Task: estimate the PET-OMAD-S (machine-learned potential) result for D03 Mg<sub>3</sub>La.
Answer: cell volume per atom 26.0 Å3/atom
When it is measured, the volume is 26.29 Å³/atom (diffraction).

Q: What does OFR2 give for VZrS<sub>3</sub>Te (No. 156)?
A: The N(E) within ~0.2 eV of E<sub>F</sub> is 0.493 states/eV per atom, the spin polarization around the Fermi energy is 70.30 % and the highest spin magnetic moment among all atomic sites is 1.395 μ_B.